Computed values

When CaMn₂Pb₂ [No. 139] (AFM, alternating (100) planes) is calculated with LDA (VWN) (remark: doubtful: it includes the strain energy of another functional's geometry), the energy difference ΔE with respect to the ferromagnetically initialised state is -151.5 meV per Mn atom.
When NbMo₃Se₈ [No. 25] ((001) plane strained biaxially by -1.5%) is calculated with r2SCAN+D3(BJ) (remark: doubtful), the DOS within ~0.4 eV of EF is 0.257 states/eV per atom.
We ran LDA on MnCoSi [No. 194] and found that its DOS within ~0.2 eV of EF is 0.858 states/eV per atom, its spin polarization near the Fermi level is -24.25 % and its largest atomic spin magnetic moment is 1.912 μB. As measured, MnCoSi (TiNiSi type, Pnma) has an ordered moment of 3 μB (for Mn, approximate).
When MgZn2Te3 [Imm2] (+2% biaxial strain in the (001) plane) is calculated with GGA-PBEsol, the calculated lowest direct bandgap is 1.370 eV.
We ran r²SCAN on YSc₄AlN₆ [No. 8] and found that its formation energy is -1.94 eV per atom.
When Cd₂AsCl [No. 156] ((0001) plane strained biaxially by +1.2%) is calculated with GGA-PBE, the lowest zone-centre optic mode frequency (negative when imaginary) is 28.64 cm-1.
We ran WC on cubic perovskite BaTiO₃ and found that its volume per atom is 12.6 Å³ per atom. Experiment gives it a volume of 13.61 Å³/atom (diffraction).
When NaBiTe₂ [No. 156] (with the lattice vectors of CuBiTe₂) is calculated with GGA-PBE, the nearest-neighbor distance averaged over all atoms is 2.737 angstrom and the average Na-site bond length (4 nearest neighbors) is 2.722 angstrom.
We ran GGA-PBEsol on Fe₂PtNi [No. 10] and found that its formation energy is -0.05 eV per atom.
When CsH₂AsO₄ [No. 11] (+0.5% uniaxial deformation along [100]) is calculated with GGA-PBE, the lattice constant a is 5.217 angstrom, the cell parameter along the b axis is 6.638 angstrom, the cell length c is 8.164 angstrom, the calculated density is 3.372 g cm⁻³, the nearest-neighbor distance averaged over all atoms is 1.516 angstrom and the shortest bond length from Cs to its first coordination sphere is 3.192 angstrom. Experiment gives unstrained CsH2AsO4 (I-42d) a density of 3.53 g/cm³ (single crystal).
We ran GGA-PBE on Mg₂Ti₃O₈ [No. 186] and found that its calculated lowest direct bandgap is 2.782 eV.
We ran GGA-PBE on NbW₃S₈ [No. 25] (P = 8 GPa) and found that its calculated energy band gap is 0.00 eV.